Simulation summary

Within PBE+D3(BJ), orthorhombic bismuth selenide (Bi2Se3) (Pnma, No. 62) (-0.8% (010) biaxial strain) is found to have a maximum first-shell bond length around selenium of 3.103 angstrom and a lattice strain perpendicular to the (010) planes of 0.568 %. HgZnS2 (P63mc) (+2.4% uniaxial strain along [11-20]) was studied in DFT-PBEsol, where its mean atomic volume equals 22.3 Å³ per atom. LiCuCl2 (P3m1) was studied in GW (G0W0@LDA), where its calculated band gap Eg equals 3.10 eV. orthorhombic Zr3GeO8 (Pmmm, No. 47) was studied in DFT-PBEsol, where its heat of formation equals -2.88 eV per atom. monoclinic Pb3GeO4 (Cm, No. 8) was studied in DFT-PBE (remark: doubtful: it includes the strain energy of another functional's geometry), where its heat of formation equals -1.10 eV per atom. Within DFT-r2SCAN, rhombohedral GaScY2O6 (R3, No. 146) (remark: doubtful) is found to have a hole eff. mass (directional harmonic avg.) of 2.078 m₀. Within DFT-PBEsol, tetragonal ZnCa2O2Cl2 (I4/mmm, No. 139) is found to have a calculated band gap Eg of 1.90 eV. CsI (Fm-3m) was studied in DFT-r2SCAN, where its mass per unit volume equals 3.644 g/cm³, its average nearest-neighbor distance ⟨dNN⟩ equals 3.897 angstrom, its a equals 7.795 angstrom and its ⟨dNN⟩ (I site, 6-fold coordination) equals 3.897 angstrom. Experimentally, it has a = 7.66 Å (β, rock-salt). Experimentally, CsI (cubic, Pm-3m) has a density of 4.51 g/cm³ (298 K). Within DFT-PBEsol, PbSnO2S (I4mm) is found to have a mass per unit volume of 7.775 g/cm³, an average nearest-neighbor distance ⟨dNN⟩ of 2.350 angstrom, an a of 3.679 angstrom, a c-axis lattice parameter of 12.31 angstrom and a ⟨dNN⟩ (S site, 12-fold coordination) of 3.186 angstrom. double perovskite WCoBa2O6 (-0.75% (001) biaxial strain) was studied in PET-OMat-S (machine-learned potential), where its mean atomic volume equals 13.9 Å³ per atom. In the lab, unstrained WCoBa2O6 (Fm-3m) shows a volume of 13.33 Å³/atom (diffraction). tetragonal barium peroxide was studied in DFT-PBEsol (remark: doubtful), where its c-axis lattice parameter equals 6.802 angstrom and its shortest distance between barium and a neighbouring atom equals 2.661 angstrom. Experiment gives it c = 6.841 Å (CaC2 type). orthorhombic ordered GaP0.25Sb0.75 (Pmm2, No. 25) was studied in PBEsol+D3(BJ) (remark: doubtful: it includes the strain energy of another functional's geometry), where its heat of formation equals -0.11 eV per atom. orthorhombic ordered Ba0.5Sr0.5RuO3 (Imm2, No. 44) ((001) plane strained biaxially by +2%, remaining dimensions unchanged) was studied in DFT (LDA) (remark: doubtful), where its magnetization M equals 0.29 μB/atom. tetragonal TiZrHfSiO8 (I-4m2, No. 119) (-1% (110) biaxial strain) was studied in DFT-PBE, where its hole eff. mass (directional harmonic avg.) equals 4.748 m₀, its elastic strain energy equals 2.312 meV/atom and its ⟨σ∥⟩ (tension positive) equals -2.969 GPa. rhombohedral RuTiO3 (R3c, No. 161) was studied in DFT-r2SCAN, where its calculated minimum direct band gap equals 0.638 eV. Within HSE06@PBE, a sheet of GeAsSe (-1% uniaxial strain in its plane, at right angles to a shortest lattice vector) is found to have a calculated band gap Eg of 2.57 eV. orthorhombic NiPdPtMn (Pmmm, No. 47) (applied [001]–[100] shear of +5.4%) was studied in PW91, where its magnetization M equals 1.24 μB/atom. Within mBJ, rhombohedral AlInSe3 (R-3c, No. 167) (at 8 gigapascals) is found to have a calculated band gap Eg of 1.07 eV. Within PET-OMAD-S (machine-learned potential), trigonal InGaBN3 (P3m1, No. 156) is found to have a heat of formation of -0.17 eV per atom. Within DFT-PBE, orthorhombic PdTiSi4 (Amm2, No. 38) (remark: doubtful: it includes the strain energy of another functional's geometry) is found to have a heat of formation of -0.16 eV per atom. orthorhombic Co3Rh (Cmmm, No. 65) was studied in MACE-MPA-0 (machine-learned potential) (remark: without LO-TO splitting), where its top zone-centre optical mode equals 242 cm⁻¹. Within DFT-PBE, Ti (Im-3m) is found to have a density of states at the Fermi energy of 2.207 states/eV per atom and an average Fermi velocity of 2.957 10⁵ m/s. Within DFT (LDA), TaRuS4 (P21/c) is found to have a DOS near EF (about ±0.4 eV) of 0.521 states/eV per atom. monoclinic IrRu2 (C2/c, No. 15) was studied in DFT (LDA), where its mean atomic volume equals 13.3 Å³ per atom. Ba2SrSeO6 (R-3) was studied in PET-MAD-S 1.6 (machine-learned potential), where its mean atomic volume equals 14.7 Å³ per atom. hexagonal AlV6SiC4 (P-6m2, No. 187) was studied in PET-OMat-S (machine-learned potential), where its Hill-averaged shear modulus GH equals 141.9 GPa, its modulus of elasticity (Hill average) equals 343.8 GPa, its C11 equals 361.9 GPa, its C12 equals 81.76 GPa, its C13 equals 134.3 GPa and its C33 equals 370.4 GPa. Within DFT-PBE, La2LuScO6 (Cm) is found to have a ⟨dNN⟩ (Sc site, 4-fold coordination) of 2.109 angstrom. trigonal NbTa4HfC6 (P3m1, No. 156) was studied in DFT-r2SCAN, where its DOS near EF (about ±0.4 eV) equals 0.286 states/eV per atom. Within PET-OMat-S (machine-learned potential), monoclinic NiPt2TiSi4 (Pm, No. 6) is found to have a Hill-averaged shear modulus GH of 50.18 GPa and a modulus of elasticity (Hill average) of 135.5 GPa. Within PET-OMat-S (machine-learned potential), hexagonal Sn4Mn6ScGe2 (P6/mmm, No. 191) is found to have a mean atomic volume of 16.2 Å³ per atom. Pd2Cu2InGa (P-6m2) was studied in DFT (LDA), where its density of states at the Fermi energy equals 0.377 states/eV per atom. Within DFT-PBE, monoclinic MgSr2B2O6 (C2/m, No. 12) (-1.5% (010) biaxial strain) (remark: doubtful) is found to have a hole eff. mass (directional harmonic avg.) of 2.198 m₀.